r²SCAN run on MgS2 (Pa-3), temperature: 300 finished: κL along the highest-κ direction at 300 K (r2SCAN, BTE) = 11.44 W/m-K, lattice contribution to the thermal conductivity at 300 K (directional average, single isotope per element, r2SCAN + BTE) = 11.75 W/m-K, 4-phonon to total scattering rate ratio for heat-carrying modes (phonon BTE, r2SCAN, 300 K) = 7.4 %, phonon mean free path at 50% cumulative lattice thermal conductivity at 300 K (BTE, r2SCAN) = 33.9 nm, κ_lat along the a axis at 300 K from the phonon Boltzmann equation in r2SCAN = 11.44 W/m-K, b-axis lattice thermal conductivity at 300 K from the Boltzmann transport equation with r2SCAN = 11.44 W/m-K
r²SCAN run on Al3GaN4(100) surface (Pmn2_1) finished: surface energy = 2.4 J m-2
derived from AMSET without the carriers' screening of phonons (r2SCAN's bands fitted to HSE06's, with spin-orbit coupling), and from the phonons' Boltzmann equation (r2SCAN+rVV10) run on Sr3SnI2 (C2/m), temperature: 300 finished: figure of merit zT at 900 K and optimal electron doping, with κl scaled from its 300 K value = 2.26
r2SCAN, quasi-harmonic to first order run on As48Pd7Ru9 (R-3) finished: αV/3 at 300 K (r2SCAN) = 7.6 10⁻⁶/K, r²SCAN mean coefficient of linear thermal expansion (CLTE) between 300 and 1000 K = 8.1 10⁻⁶/K, r2SCAN Grüneisen parameter γ at 300 K = 1.38, (∂P/∂T)_V at 300 K (r2SCAN) = 2.72 MPa/K
r2SCAN+rVV10 run on Bi2F4O (P2_1/m) finished: formation energy per atom = -2.3 eV atom⁻¹
isotropic Eliashberg theory in r2SCAN run on NaS4Sc3 (R-3m) finished: Tc obtained from the isotropic Eliashberg equations with the r²SCAN functional = 3.0 K
r2SCAN+rVV10 run on Y4InTe3 (Cmmm) finished: magnetic moment = 0.0 μB per atom
r2SCAN+rVV10 run on PbGe3Te4 (R3m) finished: density ρ = 6.44 g/cm3, formation energy with respect to competing phases = 61 meV per atom, cohesive energy = 3.26 eV atom⁻¹
the Bethe-Salpeter equation (on r2SCAN's bands) run on LiO2Sb (C2/c) finished: Bethe-Salpeter binding energy Eb of the first singlet exciton = 0.536 eV, singlet–triplet exchange splitting of the lowest exciton = 382.3 meV, polarization-maximized oscillator strength of the lowest bright excitonic transition = 6.8 per nm³, first bright exciton's total oscillator strength = 2.27 per nm³, E(first non-dark singlet) − E(S1) = 0.000 meV, energy of the first bright exciton relative to the lowest singlet exciton = 0.000 meV
r²SCAN run on rhombohedral Ca3SiO5 (R3m), (10-14) surface finished: surface energy = 1.2 J m-2
r²SCAN run on hafnium mononitride(10-10) surface (P6_3/mmc) finished: surface energy = 2.1 J m-2
r²SCAN run on CN4NbTi4 (P6_3/mmc) finished: relative width of the superconducting gap distribution on the Fermi surface (r2SCAN functional) = 38 %, intrinsic coherence length ξ0 from r²SCAN = 46 nm, λL (clean limit, r2SCAN) = 66 nm, r2SCAN product λ⟨ω²⟩ of EPC constant and mean square phonon frequency = 1221 meV², logarithmic average phonon frequency ω_log in r2SCAN = 36.2 meV
r2SCAN0 run on HfK2O3 (Cmcm) finished: formation energy per atom = -2.7 eV atom⁻¹
HSE run on calcium niobium oxynitride (Pmc2_1) finished: theoretical bandgap = 2.8 eV [observed: CaNbO2N (Pnma): optical gap 1.9 eV (powder, diffuse reflectance onset)]
derived from AMSET without the carriers' screening of phonons (r2SCAN's bands fitted to HSE06's, with spin-orbit coupling), and from the phonons' Boltzmann equation (r2SCAN+U) run on La3CuO6 (P2/m) finished: maximum p-type thermoelectric figure of merit at 600 K (κL scaled from 300 K) = 0.040
HSE run on Bi2La4Mn2O4Te (I4/mmm) finished: largest site-resolved magnetic moment = 4.39 Bohr magnetons, magnetisation μ0M = 0.00 T
r²SCAN run on CsGe4NdNi4 (P4/mmm) finished: formation energy per atom = -0.4 eV atom⁻¹
r²SCAN run on AlOs3Sc2 (P6_3/mmc) finished: B0 = 204 GPa
r²SCAN run on ErRu4ScZr2 (P4mm) (remark: 4f moments left out) finished: magnetic moment = 0.0 μB per atom
HSE run on LaMo3O6 (P-1) finished: V/N = 13 Å^3/atom
Boltzmann equation in r2SCAN run on Ca2Co3N3Sr (Pmmm) (remark: without scattering by spins) finished: κL,max/κL,min (r2SCAN, 300 K) = 6.4, lowest directional κL at 300 K (r2SCAN) = 5.83 W/m-K, average lattice thermal conductivity at 300 K from the Boltzmann transport equation with r2SCAN = 20.50 W/m-K
r2SCAN+rVV10 run on MgPdO3 (R3c), (10-14) surface (remark: may be polar) finished: surface energy = 2.2 J m-2
Boltzmann equation in PET-MAD, on a structure that the potential relaxed and DFT didn't run on Cu2Ge2RbS6Tl (P4cc), temperature: 300 finished: relative coherence contribution to the lattice thermal conductivity at 300 K (BTE, machine-learned potential) = 51.53 %, relative contribution of four-phonon processes to the scattering of heat-carrying modes at 300 K, from the Boltzmann transport equation with a machine-learned potential = 17.8 %, phonon MFP at 50% of cumulative κL at 300 K from the Boltzmann transport equation with an MLIP = 2.7 nm, κph(300 K) along a from Boltzmann transport with a machine-learned force field = 0.24 W/m-K, lattice thermal conductivity κb at 300 K from BTE calculations with an ML potential = 0.24 W/m-K, lattice contribution to the c-axis thermal conductivity at 300 K from Boltzmann transport theory with a machine learning potential (MLP) = 1.09 W/m-K
phonons alone in r2SCAN, at 300 K run on CdIn2Mg (P4/mmm) finished: r2SCAN electron mean free path at 300 K = 10.8 nm
HSE run on strontium tungstate (I4_1/amd) finished: theoretical smallest direct gap = 6.15 eV
r²SCAN run on Zr2MoC3 (Immm) finished: B0 = 266 GPa
r2SCAN+rVV10, with independent particles run on InBi (P4/nmm) finished: extinction coefficient k of the film at 248 nm = 2.90, film n at 248 nm = 0.94
HSE06 with spin-orbit coupling where it matters, at 300 K run on MoP4Si (R3m) finished: m*_DOS,h (HSE06) = 1.97 m₀
anisotropic Eliashberg theory in r2SCAN run on ScTc2 (I4/mmm) finished: Tc within anisotropic Migdal-Eliashberg theory at the r2SCAN level = 0.0 K [observed: ScTc2 (P63/mmc): superconducting temperature 10.9 K]
Meep, on r2SCAN run on Ir2MgSb2Sc2 (R-3m) finished: wire-grid polarizer extinction ratio at 365 nm = 28.3 dB, pass-axis transmittance of the wire grid at 365 nm = 65 %
r²SCAN run on strontium gallate (P2_1) finished: B0 = 73 GPa
r²SCAN run on AlC2V3(10-12) surface (P6_3/mmc) finished: surface energy = 2.5 J m-2